First-principles data

InAsO3 (R3m) by HSE06 → volume 16 Å³/atom
Cs2SrMgBr6 (Fm-3m, No. 225) by PBEsol → volume 35 Å³/atom
ordered Ta1.5Nb0.5Co (Fmm2, No. 42) by PBEsol → volume 15 Å³/atom
In2Al2AsSb3 (P-4m2) by r²SCAN → volume 31 Å³/atom
La2S2Te (P-3m1, No. 164) by r²SCAN → volume 31 Å³/atom
CuSiO3 (R-3) by PBEsol → volume 9 Å³/atom
elpasolite Cs2NaLuBr6 (Fm-3m) by HSE06 → volume 37 Å³/atom
magnesium orthosilicate (Cmc2_1, No. 36), pressure: 15 GPa by MS1 → volume 8 Å³/atom; vs experimental value: Mg2SiO4 (Pnma) at ambient pressure: volume = 10.37 Å³/atom (295 K, diffraction)
BaRhIrSi2 (I-4m2, No. 119) by PET-OMat-S (machine-learned potential) → volume 21 Å³/atom
zinc-blende gallium(III) nitride (F-43m, No. 216), -3% [111] uniaxial strain by MS-B86bl → volume 11 Å³/atom; vs experimental value: unstrained GaN (P63mc): volume = 11.52 Å³/atom (diffraction)
CoAg3C6As6 (P-31m) by LDA (remark: doubtful: it relaxed to a cell whose proportions differ from the given one's by over 8%) → volume 20 Å³/atom
RaPbWO6 (P312, No. 149) by r2SCAN+rVV10 → volume 17 Å³/atom
SnGe4C (P3m1, No. 156) by HSE06 → volume 21 Å³/atom
TlSbTeO6 (P312) by HSE06 → volume 17 Å³/atom
AgZr (P-3m1, No. 164) by LAK (remark: doubtful: it relaxed to a cell whose proportions differ from the given one's by over 8%) → volume 23 Å³/atom; vs experimental value: AgZr (P4/nmm): volume = 19.85 Å³/atom (diffraction)
RbGaH (R-3m, No. 166) by r²SCAN → volume 24 Å³/atom